DFT results

* BiCaO2I (space group I4mm): MACE-MPA-0 (machine-learned potential) volume per atom 22 Å³ per atom
* Sn2Cu (space group R-3m), on the lattice of AuSn2: LDA+SOC density of states within about 0.2 eV of the Fermi energy 0.468 states/eV per atom
* BiLaBa2O6 (space group R-3): MACE-MPA-0 (machine-learned potential) (remark: doubtful: the cell is unstable against strain in DFT) B0 104 GPa
* PbK2Se2O8 (space group R-3m), -0.8% biaxial strain in the (11-20) plane: r²SCAN volume per atom 15 Å³ per atom
* Be4CsP3 (space group P4/mmm), at 16 GPa: GGA-PBEsol volume per atom 14 Å³ per atom
* Ni3Ba (space group R-3m): HSE density of states within about 0.2 eV of the Fermi energy 0.557 states/eV per atom, mean Fermi speed 4.572 10⁵ m/s
* KTe (space group Pbam), -0.8% biaxial strain in the (001) plane: SOGGA11 (remark: doubtful) direction-averaged optical dielectric constant 7.615, directionally averaged long-wavelength refractive index 2.760
* Ga3InAs2Sb2 (space group R3m): r²SCAN volume per atom 27 Å³ per atom
* Zn3AuPd2 (space group P4/mmm), +0.5% biaxial strain in the (001) plane: GGA-PBEsol (remark: without LO-TO splitting) ω_max(Γ) 205 cm-1
* Ni6Pt2PdMn3 (space group C2/m): WC (remark: doubtful: it includes the strain energy of another functional's geometry) formation energy referenced to the P4/mmm phases of MnPtNi2 and MnPdNi2 -2.116 meV per atom
* Pb4Se3Te (space group R-3m): HISS volume per atom 30 Å³ per atom
* gahnite (Al2ZnO4), -0.75% uniaxial strain along [111]: r²SCAN (remark: without LO-TO splitting) ω_max(Γ) 785 cm-1 [expt.: unstrained Al2ZnO4 (Fd-3m): highest zone-centre phonon = 758 cm⁻¹ (single crystal, Raman)]
* Mo2BGa (space group P6_3/mmc): r²SCAN volume per atom 14 Å³ per atom
* Sr3Sc2O6 (space group I4/mmm): GGA-PBEsol volume per atom 15 Å³ per atom
* Fe3SnAl2 (space group P4/mmm): GGA-PBEsol lowest q = 0 optical phonon frequency ν_opt (minus sign if imaginary) 136.9 cm-1
* CdGeP2 chalcopyrite, +0.5% biaxial strain in the (001) plane: r²SCAN E_strained − E_unstrained 0.341 meV per atom, direction-averaged in-plane stress σip (positive for tension) 0.484 GPa
* Al3BN2P2 (space group P-4m2): r²SCAN lowest q = 0 optical phonon frequency ν_opt (minus sign if imaginary) 183.1 cm-1, Tr(κL)/3 at 300 K 101.6 W m⁻¹ K⁻¹, phonon thermal conductivity perpendicular to the c-axis at 300 K 116.3 W m⁻¹ K⁻¹, lattice thermal conductivity κL along c at 300 K 72.14 W m⁻¹ K⁻¹, Tr(κL)/3 at 300 K with zero isotopic mass variance 102.7 W m⁻¹ K⁻¹
* Tl2ICl (space group Amm2), +1% biaxial strain in the (001) plane, other dimensions held: LDA E_strained − E_unstrained 1.283 meV per atom, direction-averaged in-plane stress σip (positive for tension) 0.629 GPa
* scheelite-type MoCaO4 (space group I4_1/a), +2% uniaxial strain along [001]: r2SCAN+rVV10 volume per atom 13 Å³ per atom [expt.: unstrained MoCaO4 (I41/a): volume = 12.98 Å³/atom (diffraction)]
* NbLaO4 (space group I4_1/a), +1.6% biaxial strain in the (001) plane: HISS calculated minimum direct band gap 6.714 eV, E_strained − E_unstrained 5.786 meV per atom, direction-averaged in-plane stress σip (positive for tension) 4.035 GPa [expt.: unstrained NbLaO4 (monoclinic fergusonite, C2/c): band gap = 4.35 eV (powder, UV-vis diffuse reflectance)]
* SnMgAu2Sr (space group I-4m2): HSE calculated energy gap 0.0 eV
* BaZrAs2O8 (space group C2/m): rev-vdW-DF2 (remark: doubtful: it includes the strain energy of another functional's geometry) formation energy from the elements -2.3 eV per atom
* Zr3SiO8 (space group I-42m): LDA (remark: doubtful: it includes the strain energy of another functional's geometry) formation energy from the elements -3.7 eV per atom
* BSe (space group R-3m): HSE06+D3 volume per atom 16 Å³ per atom
* VWSi2C4 (space group P3m1): rev-vdW-DF2 density of states within about 0.2 eV of the Fermi energy 0.399 states/eV per atom
* MoCs2OF5 (space group I4mm): r2SCAN+D3(BJ)-ATM highest spin magnetic moment among all atomic sites 0.533 μB
* Hg3Cd4MgTe8 (space group P3m1): HSE calculated energy gap 0.8 eV
* CoRhYP2 (space group I-4m2): SevenNet-0 (machine-learned potential) (remark: not the ground state) elastic modulus C44 42.37 GPa, νH 0.362, polycrystalline longitudinal elastic wave velocity vl 5.576 km/s, polycrystalline shear wave velocity 2.593 km/s, Debye temperature ΘD from the average sound velocity 353.8 K
* HfPd2Mg (space group P63/mmc): HISS calculated energy gap 0.0 eV
* Nb5TaAs2P4 (space group P1): r²SCAN formation energy from the elements -1.0 eV per atom
* SbInF6 (space group R-3): GGA-PBEsol CBM effective mass 0.58 m0
* VWC2 (space group Pmm2): GGA-PBEsol density of states within about 0.2 eV of the Fermi energy 0.731 states/eV per atom, mean Fermi speed 3.049 10⁵ m/s, arithmetic mean of the Voigt and Reuss shear moduli 204.8 GPa, Young's modulus E in the Hill approximation 513.0 GPa, νH 0.253, polycrystalline longitudinal elastic wave velocity vl 7.467 km/s